First-principles data

r2SCAN+rVV10 gives monoclinic HgRhTl₃ in C2/m a net magnetic moment of 0.00 μB/atom.
r2SCAN gives the (001) surface of Hf4ZrN4 in I4/m a surface energy of 1.68 J/m2.
r2SCAN predicts that Sr2IrO4 in I4/mmm has a bulk modulus of 149 GPa. Measurements on Sr2IrO4 (I41/acd) find a bulk modulus of 162 GPa (20 K, synchrotron powder XRD in a diamond anvil cell with helium).
r2SCAN predicts that orthorhombic La₄O₄Se₃ in Amm2 has a net magnetic moment of 0.00 μB/atom.
HSE06 gives orthorhombic AsCuGeS in Pca2₁ a calculated band gap of 1.13 eV.
r2SCANh gives monoclinic LaMoO₄ in C2/c a largest atomic moment of 0.45 μB, a magnetisation of 0.00 T and a lead of parallel spins over the best other order of -4 meV per magnetic atom.
r2SCAN predicts that monoclinic O₄SmTa in P2/c has a lattice thermal conductivity in its best direction at 300 K by the Boltzmann equation in r2SCAN of 8.79 W/(m K).
derived from displacements and Berry phases for the dielectric response (r2SCAN+U) gives triclinic CuNiO₁₂V₄ in P-1 a lowest polar vibration of 80 cm⁻¹.
r2SCAN gives the (210) surface of BaPtSi in P213 a surface energy of 0.98 J/m2.
a model fitted to full electron-phonon transport (PBEsol, on bands fitted to HSE06's) gives hexagonal BaO₄Sn₃ in P-62c (carriers: holes) a best power factor with holes, as a mean over directions, by a model fitted to full matrix elements of 5.8 μW/(cm K²).
r2SCANh predicts that tetragonal O₁₂RaSr₃Ti₄ in P4/mmm has a formation energy of -3.43 eV/atom.
r2SCAN+rVV10 gives orthorhombic O₂S in Aea2 a formation energy of -1.07 eV/atom.
AMSET without the carriers' screening of phonons (r2SCAN's bands fitted to HSE06's, with spin-orbit coupling) predicts that orthorhombic Cu₂S₃Si in Cmc2₁ has a mobility of electrons at 600 K by AMSET of 45 cm²/(V s), a peak power factor with electrons at 600 K by AMSET of 19.0 μW/(cm K²), a Seebeck coefficient with 10¹⁹ electrons per cm³ at 600 K by AMSET of -414 μV/K, a peak figure of merit with electrons at 600 K for an assumed lattice of 0.84, a mobility of electrons at 600 K by AMSET along the second-best axis of 39 cm²/(V s) and a rate at which polar phonons scatter electrons in the pure crystal at 600 K of 49.7 per ps.
r2SCANh gives AgBSe2 in I-42d a volume of 19.0 Å³/atom.
r2SCAN predicts that cubic Ce₃Te₄ in I-43d (remark: the magnetic order is undecided) has a net magnetic moment of 0.57 μB/atom.
r2SCAN predicts that tetragonal GaMg in I4₁/a has a bulk modulus of 57 GPa.